Computed values

Compound & Symmetry & Case & Theory & Remark & Result & experiment \\
\hline
La2ScMoO6 & #14 & - & r²SCAN & - & volume per atom 13 Å3/atom & - \\
NaAlTe2 & #140 & - & r²SCAN & - & calculated band gap 1.8 eV & - \\
KSbO3 (potassium metaantimonate) & #148 & - & r2SCAN+rVV10 & - & E_form -1.8 eV atom⁻¹ & - \\
KNiSe2 & #166 & - & r2SCAN+rVV10 & - & Se-p fraction of N(E_F) 69 % & - \\
SiO2 (silica) & #199 & - & r²SCAN & - & net magnetic moment μ 0.0 μ_B/atom & - \\
Cs3Au3As2 & #166 & - & GGA-PBE & - & calculated smallest direct gap 1.34 eV & - \\
RhIrO4 & #14 & - & r²SCAN & - & net magnetic moment μ 0.0 μ_B/atom & - \\
BaSmBi & #139 & - & r²SCAN & 4f moments left out & maximum local magnetic moment 0.38 μ_B; J_s 0.08 T; spin polarization ratio at the Fermi energy (absolute value) 55 %; FM stabilisation energy against the most favourable competing order 4 meV per magnetic atom & - \\
Rb2MgPb & #129 & - & r²SCAN & - & E_form -0.2 eV atom⁻¹ & - \\
Ti2H3 & Pn-3m & - & GGA-PBE & - & E_form -0.4 eV atom⁻¹ & TiH1.5 (alloy, Fm-3m): formation enthalpy -98.39 kJ/mol (reaction calorimetry with H2 gas at 323 K) \\
MnRh2Zn & #225 & - & r²SCAN & - & maximum local magnetic moment 3.74 μ_B; J_s 0.00 T; spin polarization ratio at the Fermi energy (absolute value) 0.0 %; FM stabilisation energy against the most favourable competing order -158 meV per magnetic atom & - \\
T′-La2PdO4 & - & spin-unpolarized & GGA-PBE & - & ρ 7.03 g cm⁻³; energy of cohesion 6.08 eV atom⁻¹; DOS at E_F 0.50 per eV per atom & La2PdO4 (I4/mmm): density 7.177 g/cm³ (powder, X-ray) \\
CrClF2 & #141 & transition: Néel & r2SCAN+U fit to orders & - & Weiss constant from a fit to ordered spin states -46 K; spin-wave bandwidth from exchange constants fitted to magnetic orderings 26 meV; spin-wave velocity (total-energy mapping) 5.8 km/s & - \\
RbCoO2 & #122 & - & r2SCAN+rVV10 & - & calculated smallest direct gap 0.23 eV & - \\
MnIrP & #216 & - & r²SCAN & - & maximum local magnetic moment 3.17 μ_B; J_s 0.00 T; spin polarization ratio at the Fermi energy (absolute value) 0.0 %; FM stabilisation energy against the most favourable competing order -19 meV per magnetic atom & - \\
NaNbCl6 (sodium hexachloroniobate) & #5 & - & HSE06 & - & calculated smallest direct gap 3.37 eV & - \\